{"compound": "CdSe", "space_group": "Pmmn", "system": "(1 0 0) surface, slab thickness = 8.6 Å", "expt.": "CdSe (P63mc): electron affinity = 4.87 eV (photoemission ionisation energy minus band gap)", "method": "HISS", "electron affinity χ [eV]": 4.07}